Simulation summary

DFT (PBE) run on B2 RuAl (Pm-3m) finished: cell volume per atom = 13.6 Å³ per atom; vs lab value: volume = 13.39 Å³/atom (diffraction)
HSE06+D3 run on calcite-type VBO3 (R-3c) finished: lattice parameter a = 4.590 Å, c-axis lattice parameter = 14.428 Å; vs lab value: a = 4.573, c = 14.32 Å (diffraction)
PBE0 run on TlSe-type InTlSe2 finished: cell volume per atom = 29.0 Å³ per atom; vs lab value: volume = 27.90 Å³/atom (diffraction)
BLYP run on L12 Cu3Pt finished: lattice parameter a = 3.803 Å; vs lab value: a = 3.682 Å (ordered Cu3Au type)
PBE+D3 run on SnCoTi (F-43m) finished: lattice parameter a = 5.884 Å; vs lab value: a = 5.997 Å (diffraction)
HSE06 with spin-orbit coupling run on ZnNa2Ge2S6 (Cc), r2SCAN-optimized structure finished: theoretical Eg^dir = 3.49 eV; vs lab value: band gap = 3.25 eV
r²SCAN+D4 run on Ba2GaSe4 (P21/c) finished: cell volume per atom = 30.6 Å³ per atom
DFT (LDA) run on ZnEr2BaO5 (Pnma) finished: formation energy = -3.29 eV atom⁻¹
B3LYP run on cotunnite-type BaH2 finished: formation energy = -0.65 eV atom⁻¹; vs lab value: formation enthalpy = -40.9 kcal/mol, or -0.591 eV/atom (298 K)
DFT (PBE) run on vulcanite CuTe finished: longitudinal velocity of sound = 1.78 km/s, speed of sound (shear) = 1.03 km/s, Debye temperature (ΘD) = 79.7 K
B3LYP run on CrSc3O6 (R-3) finished: cell volume per atom = 11.6 Å³ per atom
DFT (PBEsol) run on NbYSr2O6 (P21/c) finished: theoretical electronic band gap = 3.38 eV; vs lab value: band gap = 3.9 eV (powder, diffuse reflectance)
DFT (PBEsol) run on MnP-type NiSi finished: elastic stiffness constant C33 = 248 GPa, elastic stiffness constant C44 = 117 GPa, elastic stiffness constant C66 = 141 GPa
hybrid DFT (HSE06) run on rocksalt NiO finished: K0 = 212 GPa; vs lab value: bulk modulus = 199 GPa (halite, static compression)
HSEsol run on NdB4 (P4/mbm) finished: cell volume per atom = 10.5 Å³ per atom; vs lab value: volume = 10.56 Å³/atom (diffraction)
DFT (r2SCAN) run on ThSi2-type BaGe2 (I41/amd) finished: cell volume per atom = 28.2 Å³ per atom; vs lab value: volume = 27.93 Å³/atom (diffraction)
r²SCAN+D3 run on ZnGd2BaO5 (Pnma) finished: spin moment per Gd atom = 6.86 μB
rev-vdW-DF2 run on perovskite ScGdO3 finished: cell volume per atom = 12.5 Å³ per atom; vs lab value: volume = 12.47 Å³/atom (diffraction)
DFT (LDA) run on CrAs (Pnma) finished: elastic stiffness constant C33 = 305 GPa, elastic stiffness constant C44 = 82.0 GPa, elastic stiffness constant C66 = 166 GPa
rVV10 run on KInTe2O6 (Pnma) finished: cell volume per atom = 16.4 Å³ per atom; vs lab value: volume = 16.01 Å³/atom (298 K, diffraction)
PBE0 run on beta-GaS (P63/mmc) finished: K0 = 16 GPa; vs lab value: bulk modulus = 37 GPa
r²SCANh run on ThOS (P4/nmm) finished: formation energy = -3.41 eV atom⁻¹
G0W0@r²SCAN run on monoclinic ZnAs2, r2SCAN-optimized structure finished: theoretical electronic band gap = 1.00 eV; vs lab value: band gap = 0.9 eV (298 K)
r²SCAN+D3 run on cubic RuSe2 finished: cell volume per atom = 17.5 Å³ per atom; vs lab value: volume = 17.42 Å³/atom (diffraction)
r²SCANh run on filled skutterudite Os4CeP12 finished: lattice parameter a = 8.068 Å; vs lab value: a = 8.063 Å (X-ray diffraction)
PBE0 run on ScGdS3 (Pnma) finished: spin moment per Gd atom = 6.99 μB
AM05 run on NaInSe2 (R-3m) finished: lattice parameter a = 3.983 Å, c-axis lattice parameter = 21.073 Å; vs lab value: a = 3.972, c = 20.89 Å (powder, X-ray diffraction)
OFR2 run on PtAs2 (Pa-3) finished: elastic stiffness constant C33 = 320 GPa, elastic stiffness constant C44 = 77.5 GPa, elastic stiffness constant C66 = 77.5 GPa
revPBE+D3 run on TeCl4 (C2/c) finished: theoretical Eg^dir = 3.06 eV
HISS run on Ba2B10O17 (P-1), r2SCAN-optimized structure finished: theoretical electronic band gap = 8.58 eV
B3LYP run on NaBH4 (P42/nmc) finished: theoretical electronic band gap = 8.16 eV
BEEF-vdW run on NaCrSi2O6 (C2/c) finished: spin moment per Cr atom = 2.41 μB; vs lab value: ordered moment = 2.3 μB (for Cr)